How well do first-principles methods describe Zr3Al2 (P42/mnm)?

Formation energy
- calculated, a learned potential, on a structure that the potential relaxed and DFT didn't, by a learned potential, on a structure that it relaxed and DFT didn't: -0.43 eV/atom
- expt.: -245 kJ/mol, or -0.5079 eV/atom (formation enthalpy, tetragonal Al2Zr3 type (tP20), 298 K, solution calorimetry in liquid Al)